First-principles data

β-silicon nitride | DFT (PBEsol) | volume: 10 Å³ per atom [observed: volume = 10.40 Å³/atom (295 K, diffraction)]
TiWO5 [Pmm2], +1.6% [010] uniaxial strain | DFT (r2SCAN) | longest distance from Ti to its first shell of neighbours: 1.813 Å | mean transverse strain: -0.350 %
titanium (Ti) [Im-3m] | DFT (r2SCAN) | density of states within about 0.2 eV of the Fermi level: 2.221 states/eV per atom | mean Fermi velocity: 3.029 10⁵ m/s | energy relative to the hcp structure: 137.0 meV/atom
KBiSn2O6 [Amm2], [010] axis strained by +2%, remaining dimensions unchanged | DFT (PBE) | mean electron mass: 0.32 electron masses
ScGaN2 [P4/mmm], at 6 GPa | DFT (r2SCAN) | volume: 10 Å³ per atom
Ge2NF [Aem2], under 1.5 GPa | rev-vdW-DF2 | lattice constant a: 7.694 Å | lattice constant b: 5.425 Å | lattice constant c: 5.526 Å | density: 5.134 g/cm³ | mean distance to the nearest neighbour: 2.002 Å | shortest distance from Ge to its first shell of neighbours: 1.950 Å
yttrium mononitride (YN) [P63/mmc] | hybrid DFT (HSE06) | calculated band gap: 1.7 eV [observed: YN (Fm-3m): band gap = 1.5 eV]
InGaAlP3 [Cm], (100)-plane biaxial strain: -0.75% | DFT (PBE) | hole mass (harmonic mean over directions): 0.247 m_e | energy relative to the unstrained cell: 1.264 meV/atom | mean in-plane stress, positive in tension: -1.153 GPa
Al [Fm-3m], started as R-3m | PET-MAD-S 1.6 (machine-learned potential) | bulk modulus: 84 GPa [observed: bulk modulus = 70 GPa (approximate)]
Lu4Ti3O12 [R-3], under 16 GPa | DFT (r2SCAN) | mean electron mass: 1.37 electron masses
B32 lithium aluminide | DFT (PBEsol) | bulk modulus: 50 GPa
AgCo2Al3 [P2/m] | DFT (PBEsol) | density of states within about 0.2 eV of the Fermi level: 0.542 states/eV per atom
Rb2ZrWCl6 [P-3m1] | DFT (PBEsol) | volume: 25 Å³ per atom
gold (Au) | DFT (PBE) | density of states within about 0.2 eV of the Fermi level: 0.291 states/eV per atom | mean Fermi velocity: 13.32 10⁵ m/s | shear modulus (Hill average): 19.33 GPa | Young's modulus (Hill average): 55.48 GPa | elastic constant C11: 156.8 GPa | elastic constant C12: 134.3 GPa [observed: shear modulus = 29 GPa, Young's modulus = 78 GPa (isotropic), C11 = 192.3 GPa (fcc, 300 K), C12 = 157 GPa (single crystal, 298 K, adiabatic)]
KNaAgI3 [Pmm2] | DFT (PBE) | calculated smallest direct gap: 2.351 eV
Ta5Cr3Al2C6 [P3m1] | DFT (PBE) (remark: doubtful) | density of states within about 0.4 eV of the Fermi level: 0.474 states/eV per atom
lanthanum scandate (LaScO3) [P3m1] | SevenNet-l3i5 (machine-learned potential) | energy of formation: -3.3 eV per atom
Rb2ThF6 [P-62m], lattice parameters set to K2ThF6 values | hybrid DFT (HSE06) | calculated band gap: 9.1 eV
antiperovskite Sc3BIn [Pm-3m] | PET-OMAD-S (machine-learned potential) | shear modulus (Hill average): 47.11 GPa | Young's modulus (Hill average): 116.9 GPa | elastic constant C11: 156.9 GPa | elastic constant C12: 34.23 GPa | elastic constant C44: 39.45 GPa | Poisson's ratio (Hill average): 0.241
Li4CoF7 [F-43m] | DFT (PBE) (remark: doubtful: the cell is unstable against strain in DFT) | elastic constant C11: 32.17 GPa | elastic constant C12: 66.75 GPa | elastic constant C44: 25.70 GPa
wurtzite mercuric telluride | Stillinger-Weber (force field) | shear modulus (Hill average): 14.44 GPa | Young's modulus (Hill average): 38.89 GPa | elastic constant C11: 62.66 GPa | elastic constant C12: 33.64 GPa | elastic constant C13: 30.60 GPa | elastic constant C33: 65.69 GPa [observed: HgTe (F-43m): shear modulus = 14.6 GPa (290 K, Hill average from single-crystal stiffnesses), Young's modulus = 39.4 GPa (290 K, Hill average from single-crystal stiffnesses)]
AuGaSSe [R3m] | PBE+D3(BJ) | density of states within about 0.2 eV of the Fermi level: 0.181 states/eV per atom | mean Fermi velocity: 3.351 10⁵ m/s
InSc2AlO6 [R3], +1% biaxial strain in the (0001) plane | DFT-LDA | mean electron mass: 0.48 electron masses
NaLiNb2O6 [R3] | GW (G0W0 from PBE) | calculated smallest direct gap: 4.765 eV
rock-salt lanthanum nitride [Fm-3m], (001)-plane biaxial strain: +2% | PBEsol+SOC | energy relative to the unstrained cell: 9.686 meV/atom | mean in-plane stress, positive in tension: 4.307 GPa
M-type lutetium tantalate [C2/c] | DFT (PBE) | calculated band gap: 4.1 eV
2H-silver aluminum oxide | hybrid DFT (HSE06) | calculated band gap: 2.8 eV [observed: AgAlO2 (Pna21): optical gap = 2.8 eV (give or take 0.1, at an unstated temperature, by diffuse reflectance, on a powder)]
TiSiC2 [P63mc] | DFT (PBE) | density: 3.507 g/cm³ | mean distance to the nearest neighbour: 1.940 Å | lattice constant a: 3.193 Å | lattice constant c: 10.72 Å | mean distance from the Ti site to its 4 nearest neighbours: 2.026 Å
CoCu [P-6m2] | DFT (r2SCAN) | net moment: 0.9 μB per atom
SnGe2SiO8 [Cmm2], +2% biaxial strain in the (001) plane | DFT (PBE) | longest distance from O to its first shell of neighbours: 2.316 Å | strain normal to the (001) plane: -1.120 %
rock-salt scandium mononitride, (001)-plane biaxial strain: +2.4% | revPBE | lowest optical phonon at the zone centre (negative if imaginary): 191.5 cm⁻¹
MgCaCl4, nanosheet | AM05 | ionization potential: 8.1 eV